DFT results

monoclinic In2GaAl2P5 (space group Cm), neutral P-on-In antisite (P_In) (site 2 of 2), 30 atoms per supercell by PBEsol → computed widest gap in the density of states around E_F 0.683 eV, computed E_gap (HOMO-LUMO) 0.527 eV
trigonal InGa3Al2N6 (space group P3m1), Cd substituting for Al (Cd_Al) (site 1 of 2), 1 in every 6 substituted by PBE (remark: doubtful: the moment doesn't fit the electron count, so bands are partly filled on this k-mesh) → computed widest gap in the density of states around E_F 1.412 eV, computed E_gap (HOMO-LUMO) 0.000 eV
tetragonal Zr2GeSiO8 (space group I-4) by r2SCAN → computed widest gap in the density of states around E_F 4.543 eV, computed E_gap (HOMO-LUMO) 4.543 eV
InPS4 (space group C2), under +0.75% of biaxial strain in the (100) plane by r2SCAN → computed widest gap in the density of states around E_F 2.804 eV, computed E_gap (HOMO-LUMO) 2.804 eV [measured: unstrained InPS4 (I-4): band gap = 3.44 eV]
monoclinic Ga3AlGeO8 (space group Cm) by PBEsol → computed widest gap in the density of states around E_F 2.612 eV, computed E_gap (HOMO-LUMO) 2.612 eV
tetragonal ordered AlP0.6Sb0.4 (space group I-4m2), Zn substituting for Al (Zn_Al) (site 2 of 3), Zn doping level: 4% by PBE+D3 → computed widest gap in the density of states around E_F 0.844 eV, computed E_gap (HOMO-LUMO) 0.000 eV
Bi3SbTe6, I substituting for Te (site 3 of 6) in a sheet, 1 in 12 by PBE → computed widest gap in the density of states around E_F 0.603 eV, computed E_gap (HOMO-LUMO) 0.000 eV
trigonal ScGaAlN3 (space group P3m1), Zr substituting for Sc (Zr_Sc), 1 in every 4 substituted by PBEsol → computed widest gap in the density of states around E_F 1.065 eV, computed E_gap (HOMO-LUMO) 0.000 eV